DFT results

formula	symmetry	case	functional	remark	result	observed
InGaSSe2	Cc	biaxial ε∥ = -1.5%, (010) plane	r2SCAN meta-GGA	-	total energy per atom referenced to zero strain 2.662 meV atom⁻¹; average in-plane normal stress (+ tensile, − compressive) -1.094 GPa	-
ZrScRh10	C2/m	uniaxial strain ∥ [100]: -2.25%	DFT (PBEsol)	-	frequency of the lowest Γ-point optical mode (negative values denote imaginary frequencies) 91.20 cm-1	-
TaV4	I4/m	-	HSE06 hybrid DFT	-	average DOS within approximately ±0.4 eV of the Fermi level 1.137 states/eV per atom; frequency of the highest optical mode at Γ in the computed cell 252.8 cm-1	-
LaCuSb	P-6m2	in the LaPtSb lattice	revTPSS	-	calculated VBM–CBM gap 0.00 eV	-
ordered Cs0.4Li0.6At	C2/m	biaxial ε∥ = +3.6%, (100) plane	DFT (PBEsol)	-	calculated direct band gap 2.781 eV	-
NaLaVO4	P4/nmm	uniaxial strain ∥ [001]: -1.5%	HSE06 hybrid DFT	not the ground state	magnetization M 0.14 μB/atom	-
Nb3Ir	Pm-3n	biaxial ε∥ = +0.5%, (001) plane	DFT (PBEsol)	-	average DOS within approximately ±0.2 eV of the Fermi level 0.688 states/eV per atom; total energy per atom referenced to zero strain 1.287 meV atom⁻¹; average in-plane normal stress (+ tensile, − compressive) 2.499 GPa	-
Li5PS	P4/mmm	+1.6% uniaxial strain along [001]	r2SCAN meta-GGA	-	static k value 14.9	-
ZnIn4P4Se	R3m	-	MACE-MPA-0 (machine-learned potential)	-	K0 64 GPa	-
Zn2SSe	P-4m2	-	r2SCAN meta-GGA	-	ρ_calc 4.762 g/cm^3; avg. NN distance rNN 2.372 angstrom; a-axis lattice constant 3.904 angstrom; unit-cell edge length c 5.531 angstrom; closest interatomic contact involving zinc 2.352 angstrom	-
Cd2Hg2ZnSe5	Cm	biaxial ε∥ = +1.5%, (001) plane	SG4	-	frequency of the lowest Γ-point optical mode (negative values denote imaginary frequencies) 22.98 cm-1	-
AuAg3	I4/mmm	-3% (001) biaxial strain, out-of-plane dimension fixed	HSE06 hybrid DFT	-	calculated VBM–CBM gap 0.00 eV	-
PbAg2Se2	P-3m1	-	PET-MAD-S 1.6 (machine-learned potential)	-	Voigt–Reuss–Hill shear modulus 15.84 GPa; polycrystalline Young's modulus (Hill) 43.15 GPa; elastic stiffness c11 72.99 GPa; elastic stiffness c12 41.14 GPa; elastic stiffness c13 42.11 GPa; elastic stiffness c33 71.87 GPa	-
BaCaZnBi2	Cmc2_1	biaxial ε∥ = +1%, (001) plane	vdW-DF3-opt2	without LO-TO splitting	highest-frequency Γ mode without LO–TO splitting 214 cm-1	-
Cu2Sb-type MnAlGe	P4/nmm	-1% uniaxial strain along [001]	r2SCAN+rVV10	-	average DOS within approximately ±0.2 eV of the Fermi level 0.320 states/eV per atom; spin polarisation near the Fermi level 45.34 %; maximum site-projected spin moment 2.559 Bohr magnetons; total energy per atom referenced to zero strain 1.098 meV atom⁻¹; uniaxial stress (tension positive) -2.463 GPa	unstrained MnAlGe (Cu2Sb type, P4/nmm): ordered moment = 1.7 μB (for Mn, M(I) site)
baddeleyite-type hafnium dioxide	-	at 6 gigapascals	HSE06 hybrid DFT	-	V/N 11.0 A^3/atom	HfO2 (P21/c) at ambient pressure: volume = 11.53 Å³/atom (diffraction)